crystal  space group  case  lab value  method  remark  work function φ [eV]
hexagonal titanium telluride TiTe₂  P6₃mc  isolated sheet, number of layers: 2  TiTe2 (1T-CdI2 type, P-3m1): work function 5.5 eV ((001) face, very-low-energy electron diffraction)  LDA  -  5.10
cubic SrMgLaIn intermetallic  F4̄3m  (110) surface, 8.4 Å thick film  -  HSE03  -  3.29
trigonal potassium chromium osmium oxide KCrOsO₆(112̄0) surface  P312  10.2 Å thick film  -  LDA  not the ground state; doubtful  5.59
LaAlGe  -  (110) film, about 8 Å thick, with In for the outermost Al  -  vdW-DF-cx  -  3.43
VNi₅ intermetallic  -  (110) slab, ≈9-Å-thick layer, film plane {311} in the underlying cubic frame, outermost Ni exchanged for Pd  -  HSE06  -  4.62
tetragonal magnesium germanide Mg₃Ge₂(101) surface  P4₃2₁2  9.9 Å thick film  -  rMS-RPBEl  -  3.72
niobium molybdenum sulfide NbMo₃S₈  -  isolated sheet  -  r2SCAN  -  6.08
calcium cobalt antimonide CaCoSb₂  -  (101) slab, thickness t ≈ 8 Å (ordered-cell indices)  -  TASK  doubtful  4.09
tetragonal Ir₂PdGa₃ intermetallic  P4/mmm  (101) surface, 8.4 Å thick film  -  HSE06  -  4.14
NbRh intermetallic  -  (101) slab, t ≈ 11 Å, outermost Nb atoms replaced with Zr  -  r2SCAN  -  4.06
orthorhombic platinum nickel germanide Pt₅NiGe₃(010) surface  Amm2  17.3 Å thick film  -  HISS  -  5.06
tetragonal LaYAgAl intermetallic  P4mm  (110) surface, 7.6 Å thick film  -  v2-sregTM  -  3.24
rhombohedral Ni₃AuSn₆ intermetallic  R3̄m  (112̄0) surface, 6.4 Å thick film  -  v2-sregTM  -  4.49
tetragonal Rh₅Cu intermetallic  P4/mmm  (101) surface, 10.4 Å thick film  -  HSEsol  -  4.76
hexagonal MgScGa intermetallic  P6₃/mmc  (101̄0) surface, 12.3 Å thick film  -  r2SCAN  -  3.89
orthorhombic Ba₃Pd₂Ga₂ intermetallic  Immm  (100) surface, 8.7 Å thick film  -  r2SCAN+SOC  -  2.60